Computed values

| Compound | Symmetry | Case | Functional | Remark | Result | observed |
|---|---|---|---|---|---|---|
| TlPdF6 | P-1 | - | r2SCAN+rVV10 | - | bulk modulus B 43 GPa | - |
| rutile FeF2 | P42/mnm | - | r2SCAN meta-GGA | - | theoretical minimum direct energy gap 1.28 eV | - |
| Y5AsTe4 | R-3m | - | r2SCAN+rVV10 | - | bulk modulus B 70 GPa | - |
| BeAl2SiN4 | I-42m | carriers: electrons | full matrix elements in PBEsol, on HSE06's bands | - | electron mobility calculated with full electron–phonon matrix elements 840 cm²/(V s) | - |
| NaCu2O2 | Pnma | (001) surface | RPBE | relaxed again to a volume 12% larger than its try's | O adsorption energy (RPBE) 3.41 eV | - |
| BiTeSe4 | P2/m | (20-1) surface | r2SCAN+rVV10 | - | surface formation energy 0.24 J/m2 | - |
| ReMnIr6 | P4/mmm | - | r2SCAN, from the Fermi surface | - | average unscreened plasma frequency 5.11 eV | - |
| Zr3Ni3Sb4 | I-43d | - | HSE06+D3 | - | atomic volume 17.6 Å^3/atom | volume 18.60 Å³/atom (295 K, diffraction) |
| SrCd2As2 | P-3m1 | - | DD-RSH-CAM with spin-orbit coupling | - | theoretical Eg^dir − Eg (DD-RSH-CAM) 0.00 eV | - |
| InAl3P4 | P-43m | Pd on In's site | the study of a defect (r2SCAN, against HSE06's band edges) | - | formation energy of the defect with the Fermi level at mid-gap, under growth conditions that favour it 2.44 eV | - |
| KNaLaNbO5 | P4/nmm | - | r2SCAN meta-GGA | - | shear elastic modulus 38 GPa; Young's modulus 98 GPa | - |
| Sc2S3 | Fddd | As on S's site | r2SCAN, against HSE06's band edges | - | defect emission peak energy 0.71 eV; classical capture barrier 0.36 eV | - |
| Ag2HgGeTe4 | I-4 | - | r2SCAN+rVV10 | - | bulk modulus B 46 GPa | - |
| perovskite HoCrO3 | - | (100)-oriented surface | r2SCAN meta-GGA | - | surface formation energy 1.83 J/m2 | - |
| Ga4Al2O9 | P-3c1 | - | r2SCAN+rVV10 | - | atomic volume 9.2 Å^3/atom | - |
| Mg2Cu3Zn | R-3m | - | r2SCAN+rVV10 | - | bulk modulus B 101 GPa | - |
| HgCd2S3 | Cc | (010)-oriented surface | r2SCAN+rVV10 | - | valence band maximum below the vacuum level 6.17 eV | - |
| Zr2CuSb3 | P-4m2 | - | r2SCAN+rVV10 | - | mass per unit volume 7.72 g/cm3; energy relative to competing phases 69 meV/atom; crystal binding energy relative to isolated atoms 4.63 eV per atom; electronic DOS g(EF) 0.46 per eV per atom | - |
| LiBi3S5 | C2/m | - | r2SCAN+rVV10 | - | atomic volume 23.9 Å^3/atom | - |
| Cu2ZnSnTe2Se2 | C2 | (130)-oriented surface | r2SCAN+rVV10 | - | surface formation energy 0.51 J/m2 | - |
| V2O3(SeO4)2 | P21/c | - | r2SCAN meta-GGA | - | atomic volume 15.1 Å^3/atom | - |
| ScHfBi | I4/mmm | spin-paired calculation | r2SCAN+rVV10 | - | atomic volume 23.5 Å^3/atom | - |
| Ti11OsB24 | R-3m | - | r2SCAN meta-GGA | - | shear elastic modulus 245 GPa; Young's modulus 562 GPa | - |
| ScAlO3 perovskite | Pnma | - | r2SCAN (on a learned potential's structures, which DFT didn't relax again where its forces were small, with any size correction from that potential's own relaxations) | - | activation barrier for oxygen vacancy migration in three dimensions 0.88 eV | - |
| RbNa8Hg4 | I4/mmm | - | r2SCAN+rVV10 | - | net spin moment 0.00 μ_B/atom | - |
| CaSb4Te7 | P-3m1 | (10-14) surface | r2SCAN+rVV10 | - | surface formation energy 0.42 J/m2 | - |
| rhombohedral FeF3 | R-3c | - | r2SCAN+U | - | bulk modulus B 25 GPa | bulk modulus 12 GPa (powder, high-pressure energy-dispersive X-ray diffraction) |
| HfSnO4 | Cmmm | neutral tin vacancy defect (v_Sn), tin chemical potential at its upper limit | r2SCAN meta-GGA | - | E_form 11.80 eV | - |
| Nd2InTe | R-3m | (10-11) surface | r2SCAN meta-GGA | - | surface formation energy 0.87 J/m2 | - |
| Be3As2 | Ia-3 | spin-paired calculation | r2SCAN meta-GGA | - | formation energy from the elements -0.14 eV per atom | - |
| LaNb(PO4)2(SO4) | Cc | - | r2SCAN+rVV10 | - | mass per unit volume 3.23 g/cm3; energy relative to competing phases 77 meV/atom; crystal binding energy relative to isolated atoms 5.80 eV per atom | - |
| Co2Ta9S6 | P-62m | - | DFT (PBEsol) | - | shear elastic modulus 60 GPa; Young's modulus 158 GPa | - |